Sn5SiC4 in Cm, at a pressure of 16 GPa
functional: LAK
D(E) averaged from about 0.2 eV below to about 0.2 eV above E_F: 0.288 states/eV per atom

wurtzite GaAs in P63mc, -1.5% biaxial strain in the (11-20) plane
functional: PET-OMAD-S (machine-learned potential)
mean atomic volume: 22 Å^3/atom
experimental value: unstrained GaAs (F-43m): volume = 22.59 Å³/atom (diffraction)

Ta2MoCo8Ni in P3m1
functional: DFT (r2SCAN)
lattice parameter along the a axis: 4.674 Å
c: 7.793 Å
mass density: 11.13 g/cm3
average nearest-neighbor distance: 2.445 Å

Heusler MnFe2Si
functional: DFT (r2SCAN)
lattice parameter along the a axis: 5.551 Å
mass density: 7.562 g/cm3
average nearest-neighbor distance: 2.404 Å
experimental value: a = 5.685 Å (polycrystal, 295 K, X-ray diffraction)